Calculated properties

Zr3Te8O22 (P-1); HSE06 hybrid DFT; calculated band gap 2.86 eV
IrPtB(111) surface (Pnma); r2SCAN+rVV10; work function 5.50 eV
InGaTeO6 (P4_2nm); G₀W₀@r2SCAN; calculated band gap by G0W0 3.27 eV
Mg3TeSe2 (Cc), (22-1) surface; r2SCAN+rVV10; surface energy 0.69 J/m2
NaB13C2 (Imma); HSE06 hybrid DFT; calculated band gap 3.38 eV
La5RuGe3 (Pnma), NSP calculation; r2SCAN meta-GGA; volume 27.8 Å³/atom
Chevrel-phase YMo6S8; r2SCAN meta-GGA; shear modulus 47 GPa; Young's modulus 121 GPa
AgIrO3 (Pmma); r2SCAN meta-GGA; bulk modulus 147 GPa
RbK2Tl2In2I7 (I4/mmm); HSE06 hybrid DFT; calculated band gap 2.59 eV
NaYMg2S4 (P2/c); HSE06 hybrid DFT; calculated least direct gap 3.63 eV; calculated band gap with spin-orbit coupling 3.56 eV
LiCa3SiS3 (I-43m); HSE06 hybrid DFT; calculated band gap 2.08 eV
HfNiAl (Imma), (103) surface, no spin; r2SCAN meta-GGA; surface energy 2.16 J/m2
RbW2O6F (C2); r2SCAN+rVV10; density 6.20 g/cm³; cohesive energy 6.05 eV/atom
Ta3Ir4Al2Sb3(212) surface (P-42m); r2SCAN+rVV10; surface energy 2.14 J/m2
RbHf2N3 (P-3m1); HSE06 hybrid DFT; calculated least direct gap 3.37 eV; calculated band gap with spin-orbit coupling 2.51 eV
Al3RuO6 (C2); HSE06 hybrid DFT; calculated band gap 1.84 eV
Sr6Mn2Fe2O13 (P4/mmm); r2SCAN+U; magnetic moment 0.00 μB/atom
YNi3B2(10-11) surface (P6/mmm), NSP calculation; r2SCAN meta-GGA; work function 3.86 eV
CsSbSe2 (P2_1/c), Sn at the Sb position (Sn_Sb); r2SCAN, against HSE06's band edges; defect's donor level, below the conduction-band bottom 1.16 eV; defect's acceptor level, above the valence-band top 0.90 eV; defect's deepest level, from the nearer band edge 0.90 eV
AgBi23Al8O48 (Pm); r2SCANh; calculated band gap with spin-orbit coupling 1.55 eV; density 8.12 g/cm³
La2Hf2O5S2 (I4/mmm); HSE06 hybrid DFT; calculated least direct gap 3.28 eV; calculated band gap with spin-orbit coupling 3.21 eV
Mo3N2 (P63/mmc), (20-23) surface; r2SCAN meta-GGA; surface energy 2.84 J/m2
Zr2Ag2Al (P-3m1); r2SCAN meta-GGA; volume 19.5 Å³/atom
AlGe14Si (R3m); r2SCAN meta-GGA; shear modulus 41 GPa; Young's modulus 103 GPa
Na2GeO3 (Cmc2_1); r2SCAN meta-GGA; volume 13.7 Å³/atom [experiment: volume 13.83 Å³/atom (diffraction)]
NiCr2O7 (Cmcm); r2SCAN+U+rVV10; shear modulus 17 GPa; Young's modulus 40 GPa
Ge2Ta2O7 (Cmc2_1); HSE06 hybrid DFT; calculated band gap 2.91 eV
Nd7ThRu8O24 (Pm); r2SCAN meta-GGA; shear modulus 66 GPa; Young's modulus 178 GPa
DyRh2B2 (I4/mmm), (116) surface; r2SCAN meta-GGA; work function 3.75 eV
Zn2P (P-3m1); r2SCAN meta-GGA; bulk modulus 65 GPa
TiW2MnFe5Al3 (I-4m2), (116) surface, no spin; r2SCAN meta-GGA; work function 4.74 eV
PbAs2O6 (P-31m); HSE06 hybrid DFT; calculated least direct gap 4.24 eV; calculated band gap with spin-orbit coupling 3.67 eV